Within r2SCAN+rVV10, K₃HSe [#221] is found to have a computed least direct gap of 3.58 eV.
Cs₂CuMnI₆ [#139] was studied in HSE06, where its computed least direct gap equals 0.88 eV.
C₉H₆Br₃N [#2] was studied in HSE06, where its computed least direct gap equals 3.91 eV and its computed band gap with spin-orbit coupling equals 3.81 eV.
Within HSE06, TlSc(SO₄)₂ [#164] is found to have a computed least direct gap of 6.19 eV, a computed band gap with spin-orbit coupling of 6.12 eV and a computed least direct gap with spin-orbit coupling of 6.14 eV.
Within HSE06, Li₅InCl₈ [#216] is found to have a computed least direct gap of 3.88 eV and a computed band gap with spin-orbit coupling of 3.84 eV.
Within HSE06, Ra₂TeSe₂ [#139] is found to have a computed least direct gap of 2.56 eV, a computed band gap with spin-orbit coupling of 1.89 eV and a computed least direct gap with spin-orbit coupling of 2.37 eV.
Ca₂FeAlPO₃ [#129] was studied in HSE06, where its computed least direct gap equals 1.09 eV.
Within HSE06, Na₃TaSe₂S₂ [#42] is found to have a computed least direct gap of 2.68 eV, a computed band gap with spin-orbit coupling of 2.65 eV and a computed least direct gap with spin-orbit coupling of 2.65 eV.
K₅CuAs₂ [#166] was studied in HSE06, where its computed least direct gap equals 1.62 eV and its computed band gap with spin-orbit coupling equals 1.39 eV.
Within HSE06, CaAl₂S₄ [#70] is found to have a computed least direct gap of 4.72 eV and a computed band gap with spin-orbit coupling of 4.58 eV. In experiments on CaAl2S4 (Fddd), the band gap is 4.83 eV (single crystal, 13 K, optical absorption).
Cs₂GaNpCl₆ [#225] was studied in HSE06, where its computed least direct gap equals 3.50 eV.
Within HSE06, LiScSi2O6 [C2/c] is found to have a computed least direct gap of 7.20 eV and a computed band gap with spin-orbit coupling of 7.08 eV.
colemanite (CaB₃O₄(OH)₃·H₂O) was studied in HSE06, where its computed least direct gap equals 7.67 eV and its computed band gap with spin-orbit coupling equals 7.61 eV.
Cs2KLuI6 [Fm-3m] was studied in r2SCAN+rVV10, where its computed least direct gap equals 3.92 eV and its computed band gap with spin-orbit coupling equals 3.67 eV.
Within HSE06, Mg₇SBr₁₂ [#148] is found to have a computed least direct gap of 5.14 eV, a computed band gap with spin-orbit coupling of 4.97 eV and a computed least direct gap with spin-orbit coupling of 4.97 eV.
Li₂CeYF₈ [#82] was studied in HSE06, where its computed least direct gap equals 4.87 eV.
Within HSE06, K₂CaCuBr₅ [#36] is found to have a computed least direct gap of 3.83 eV and a computed band gap with spin-orbit coupling of 3.80 eV.
Within HSE06, Cs₂Sr₂IrO₆ [#12] is found to have a computed least direct gap of 2.34 eV.
AgFe2I2Br6 [P-1] was studied in HSE06, where its computed least direct gap equals 1.10 eV and its computed band gap with spin-orbit coupling equals 1.00 eV.
C₁₄H₁₄N₂Na₂O₅ [#7] was studied in HSE06, where its computed least direct gap equals 3.68 eV and its computed band gap with spin-orbit coupling equals 3.68 eV.
Within HSE06, SrInMoF₆ [#163] is found to have a computed least direct gap of 3.96 eV.
Cs₂WBr₄Cl₂ [#12] was studied in HSE06, where its computed least direct gap equals 1.33 eV.
Within HSE06, NASICON-type Na₃Sc₂(PO₄)₃ [#9] is found to have a computed least direct gap of 6.84 eV and a computed band gap with spin-orbit coupling of 6.84 eV.
Within r2SCAN+rVV10, Cs3OBr [P63/mmc] is found to have a computed least direct gap of 2.23 eV.